DFT results

With HSE06, we obtain for Al4N3P (Cm) a computed band gap E_g of 1.24 eV.

With EAM (force field), we obtain for L12 Au3Cu a G_Hill of 30.15 GPa, a Hill-averaged Young's modulus of 86.23 GPa, an elastic stiffness constant C11 of 223.3 GPa, an elastic stiffness constant C12 of 195.2 GPa, an elastic stiffness constant C44 of 50.06 GPa and a Poisson's ratio (Hill) of 0.430.

With r2SCAN, we obtain for HgPbZn2Te4 (C2/m) a V/N of 27.3 A^3/atom.

Calculations on scheelite SrWO4 (I41/a) (+1.5% shear strain between [001] and [100]) with HSE06 yield a computed lowest direct bandgap of 5.951 eV.

With rev-vdW-DF2, we obtain for Se (C2/c) a computed lowest direct bandgap of 0.697 eV. Measurements on Se (P3221) find a smallest direct gap of 1.95 eV (at an unstated temperature).

Calculations on La3HfN2 (I4/mmm) with PET-OMat-S (machine-learned potential) yield a V/N of 22.3 A^3/atom.

With r2SCAN+D3(BJ), we obtain for Nb3VO10 (Pm) an a-axis lattice constant of 6.529 Å, a b of 3.738 Å, a lattice parameter c of 6.984 Å, a volumetric mass density of 4.772 g/cm³, an average nearest-neighbor distance of 1.799 Å and a β (conventional cell) of 91.66 degrees.

Calculations on Mg3ZnS4 (P-43m) with vdW-DF3-opt1 yield a V/N of 21.7 A^3/atom.

Calculations on CrMn2Fe (Fm-3m) with MS-PBEl (remark: doubtful) yield a mean density of states in a window of roughly ±0.2 eV centred on E_F of 0.662 states/eV per atom, an average v_F of 1.882 10⁵ m/s, a spin polarization ratio near the Fermi energy of 85.09 % and a maximum site-projected spin moment of 3.204 μ_B.

With HSE06, we obtain for ordered ZnAs0.75P1.25 (P1) a computed band gap E_g of 2.02 eV.

With r2SCAN, we obtain for NaCdSi (P4/nmm) a mean density of states in a window of roughly ±0.2 eV centred on E_F of 0.357 states/eV per atom.

Calculations on ordered K0.6Na0.4Br (I4/mmm) with PBEsol yield a V/N of 31.9 A^3/atom.

Calculations on 4H-SnS2 (P6_3mc) (P = 4 GPa) with DD-RSH-CAM yield an energy at which optical absorption first reaches 10 per micrometre of 3.118 eV, an optical reflectance for 589 nm light of 24.39 %, a real part of the complex refractive index at 589 nm of 2.951, a k (589 nm) of 0.000, a real part of the complex refractive index at 193 nm of 3.103 and a k (193 nm) of 1.883. In experiments on SnS2 (P-3m1) at ambient pressure, the refractive index is 2.85 (in the basal plane).

Calculations on LiTlTiF6 (P312) ((0001) in-plane biaxial strain of +1.5%) with SevenNet-0 (machine-learned potential) yield a V/N of 17.1 A^3/atom.

Calculations on Ga4Al3Sb2As5 (Imm2) with r2SCAN yield a m_e* of 0.09 m_0.

With PET-OMat-S (machine-learned potential), we obtain for C12H8Br2AgN4 (P-1) (remark: doubtful: it includes the strain energy of another functional's geometry) an E_f of 0.01 eV atom⁻¹.

With LDA, we obtain for CuAu-ordered CuInS2 ((001) biaxial strain, ε_∥ = +1.6%, ε_⊥ = 0) a strain energy E_s of 5.575 meV atom⁻¹ and a mean biaxial stress (tension positive) of 2.691 GPa.

With r2SCAN, we obtain for CrFeSi2 (Fm-3m) a magnetic moment per atom of 0.45 μ_B/atom.

Calculations on C12H14N4O6Cd (P-1) with HSE06+D3(BJ) yield a computed lowest direct bandgap of 4.114 eV.

Calculations on ordered ZrS1.2Te0.8 (P3m1) with r2SCAN+D3(BJ) yield a V/N of 25.9 A^3/atom.

Calculations on NbCu3 (Fm-3m) with PET-OMAD-S (machine-learned potential) yield a G_Hill of 41.52 GPa, a Hill-averaged Young's modulus of 114.9 GPa, an elastic stiffness constant C11 of 182.5 GPa, an elastic stiffness constant C12 of 156.5 GPa, an elastic stiffness constant C44 of 85.66 GPa and a Poisson's ratio (Hill) of 0.384.

With SOGGA11, we obtain for MgScIn6 (P4/mmm) a V/N of 25.0 A^3/atom.

With vdW-DF-cx, we obtain for CaMgGa4 (P6/mmm) (lattice fixed to that of SrMgGa4) a mean density of states in a window of roughly ±0.2 eV centred on E_F of 0.402 states/eV per atom.

Calculations on LaAuO2 (Pnnm) ((010) in-plane biaxial strain of +0.5%) with optB88-vdW yield a V/N of 17.3 A^3/atom.

Calculations on FePtF6 (R-3) with PBEsol yield a V/N of 12.9 A^3/atom.

Calculations on YbPt5 (Cm) ((001) biaxial strain, ε_∥ = +2%, ε_⊥ = 0) with HSE06 yield a computed band gap E_g of 0.00 eV.

With SevenNet-0 (machine-learned potential), we obtain for FeCr2SnO6 (R3) a lowest Γ-point phonon frequency excluding acoustic modes (imaginary reported as negative) of 130.0 1/cm.

Calculations on VWAl (P3m1) with TPSS yield a mean density of states in a window of roughly ±0.2 eV centred on E_F of 0.451 states/eV per atom and an average v_F of 3.964 10⁵ m/s.

Calculations on SnVMoS6 (P3m1) (P = 2 GPa) with r2SCAN+rVV10 yield a computed band gap E_g of 0.00 eV.

Calculations on ordered Zr0.5Ti2.5C2 (P3m1) with GFN1-xTB (tight binding) yield a lowest Γ-point phonon frequency excluding acoustic modes (imaginary reported as negative) of -66.14 1/cm.

Calculations on HgBe7S6Se2 (P3m1) with r2SCAN-L yield a harmonic average of the effective mass of holes over crystal directions of 0.841 m_0.

With HSE06, we obtain for Mo4Cu3 (Fmmm) (+2.4% uniaxial strain along [001]) a computed band gap E_g of 0.00 eV.